Simulation summary

| formula | symmetry | case | method | result | observed |
|---|---|---|---|---|---|
| P1 S15 Se14 Sn12 Ti3 | P31m | - | optB86b-vdW | calculated energy of the lowest unoccupied state relative to the highest occupied state 0.000 eV | - |
| ScNiGe | Pnma | (010) surface, 8.1 Å film | LDA | vacuum work function 4.01 eV | - |
| ordered Cd0.2Hg0.8Se | I-4 | - | r2SCAN | calculated energy gap 0.00 eV | - |
| Hf3 Mg5 | P4/mmm | indium atom occupying a magnesium lattice site (site 3 of 3), 1 out of 20 | vdW-DF2 | mean density of states in a window of roughly ±0.4 eV centred on EF 0.728 states/eV per atom | - |
| ordered InP0.375Sb0.625 | R3m | neutral indium vacancy (site 8 of 8), 48 atoms per supercell | HSE06 | calculated energy of the lowest unoccupied state relative to the highest occupied state 0.000 eV | - |
| Au5 Sn1 | R32 | - | HSE06 | volume per atom 18.4 Å3/atom | volume = 17.88 Å³/atom (diffraction) |
| Ca1 Mg1 P2 Se5 Te1 | P1 | - | rev-vdW-DF2 | formation enthalpy -0.68 eV atom⁻¹ | - |
| K1 O6 Pb2 Ru1(010) surface | P21/c | film thickness 12.5 Å | PBEsol | surface formation energy 0.30 J m⁻² | - |